Calculated properties

When Bi substituting for vanadium (Bi_V) in scandium vanadate [C2/c, No. 15] (1 of 4 replaced) is calculated with r2SCAN+D3(BJ)-ATM, the theoretical width of the largest electronic gap close to EF is 2.310 eV and the theoretical electronic gap between occupied and empty levels is 2.310 eV. Experimentally, undoped ScVO4 (I41/amd) has an optical gap of 3.49 eV (77 K, lowest band of the luminescence excitation spectrum).
When BaLa2FeS5 [I4/mcm] is calculated with HSE06 (remark: doubtful: the cell isn't fully relaxed), the theoretical width of the largest electronic gap close to EF is 1.622 eV, the theoretical electronic gap between occupied and empty levels is 1.622 eV and the largest on-site spin moment is 3.460 Bohr magnetons.